Calculated properties

AM05 predicts that SrBi2Sc2O7 [R32] (remark: doubtful: it includes the strain energy of another functional's geometry) has a formation energy from the elements of -2.30 eV atom⁻¹.
DFT-PBEsol gives Li2Ga2S2TeSe [C2] a computed band gap of 2.35 eV.
MACE-MPA-0 (machine-learned potential) gives CoAl2 [Fm-3m] (remark: without LO-TO splitting) a highest-frequency Γ mode without LO–TO splitting of 280 cm^-1.
DFT (r2SCAN) gives NbNO [I41md] a computed min. direct gap of 1.808 eV. In the lab, NbNO (P21/c) shows an optical gap of 2.1 eV (at an unstated temperature, on a film).
DFT (r2SCAN) predicts that Ru7Al [Fm-3m] has a mean atomic volume of 13.6 Å³ per atom.
DFT (r2SCAN) predicts that 4H-SiC [P63mc] has a wavenumber of the lowest-lying optical phonon at the Brillouin zone centre (negative if imaginary) of 199.8 cm^-1.
hybrid DFT (HSE06) gives Ru2Al2Ge [P-3m1] a formation energy from the elements of -0.49 eV atom⁻¹.
DFT-PBEsol gives NaRhF6 [R-3] an electronic density of states near the Fermi level (within about 0.2 eV) of 0.918 states/eV per atom, a degree of spin polarisation around EF of -100 %, an isotropic shear modulus μ (Hill approximation) of 5.77 GPa, a modulus of elasticity (Hill average) of 12.87 GPa, a single-crystal elastic constant C11 of 11.49 GPa and a single-crystal elastic constant C12 of -2.32 GPa.